DFT results

Compound & Space group & System & Theory & Remark & Calculated band gap [eV] & measured \\
\hline
Ga₄Pt & Ccce & - & LDA & - & 0.00 & - \\
Al₂GaP₃ & P3m1 & (11-20)-oriented surface, 7.7 Å film & HSE06 & - & 2.04 & - \\
ZrPCl & P3m1 & two-dimensional crystal, 3 layers & PBE+D3(BJ) & - & 0.71 & - \\
Al4BiAs2Sb & R3m & - & rev-vdW-DF2 & - & 0.00 & - \\
ordered Mg₀.₅Zn₀.₅Te & Pmc2₁ & - & LDA & - & 1.37 & - \\
GaAl2In2Sb5 & Cm & - & HSE06@PBE & - & 0.94 & - \\
SnHfO₄ & Pmma & - & AM05 & - & 2.94 & - \\
ordered W₀.₅Mo₀.₅Te₂ & Pmmn & two-dimensional crystal, 2 layers & LDA & - & 0.98 & - \\
rock-salt HfC & - & (110)-oriented surface, 6.5 Å film & PBEsol & - & 0.00 & - \\
Co₂MoB₄ & Immm & (001)-oriented surface, 12.4 Å film & r²SCAN & - & 0.00 & - \\
HfNbAlC & P-3m1 & (11-20) surface, 8.0 Å film & PBE & - & 0.00 & - \\
Li2In2TaNb3N8 & C222 & - & PBE & - & 0.00 & - \\
β-Ge₃N₄ & - & - & HSE06@PBE & - & 3.64 & - \\
VInLi₂Na₂O₆ & Cm & - & PBEsol & - & 2.54 & - \\
Ba2HfZrO6 & P4/mmm & - & PBE0@PBE & - & 5.89 & - \\
Ba5P4 & Pnma & - & HSE06 & doubtful: the k-mesh, or the interpolation on it, may be too coarse & 1.73 & - \\
ordered PbS₀.₈Te₀.₂ & I4/m & - & PBE & - & 0.15 & - \\
ordered Ag₃CrO₄Br₀.₅Cl₀.₅ & P4mm & - & PBE+D2 & - & 0.76 & - \\
CsCl-type AlIr & - & (110)-oriented surface, 19.0 Å film & LDA & - & 0.00 & - \\
Nb₄C₃ & Fmmm & - & LDA & - & 0.00 & - \\
PtPdNi2Si2 & P3m1 & (11-20) surface, 5.8 Å film & r²SCAN & - & 0.00 & - \\
CuAl & R-3m & (11-20)-oriented surface, 7.0 Å film & PBE & - & 0.00 & bulk CuAl (C2/m): band gap 0 eV (metallic, no gap) \\
BiYTe₃ & R3m & - & GLLB-SC & - & 1.49 & - \\
TaW3S8 & Cm & sheet, 1 layer & PBE+D3(BJ) & - & 0.00 & - \\
ordered Zr₀.₅Ti₀.₅O₂ & P2₁/m & (010)-oriented surface, 7.7 Å film & r²SCAN & - & 4.23 & bulk Zr0.5Ti0.5O2 (alloy, Pbcn): band gap 3.65 eV (diffuse reflectance at room temperature) \\
WC-type CrC & - & (11-20)-oriented surface, 6.7 Å film & PBEsol & doubtful & 0.00 & - \\
wurtzite BP & P6₃mc & (10-10)-oriented surface, 13.8 Å film & HSE06@PBE & - & 1.21 & bulk BP (adamantine, F-43m): band gap 2.0 eV (300 K) \\
ordered Sn₀.₅Si₀.₅O₂ & P-42₁m & (100)-oriented surface, 4.5 Å film & PBE & - & 2.52 & - \\
ordered Sc₀.₅In₀.₅N & P3m1 & - & PBEsol & - & 1.45 & - \\
rock-salt HfN & Fm-3m & (001)-oriented surface, 18.2 Å film & rev-vdW-DF2 & - & 0.00 & bulk HfN (Fm-3m): band gap 0 eV (a metal, no gap) \\
ordered SnS₀.₂₅Se₁.₇₅ & Pm & two-dimensional crystal, 2 layers & HSE06 & - & 1.36 & - \\
AuCo₃ & Pm-3m & - & PBE & - & 0.00 & - \\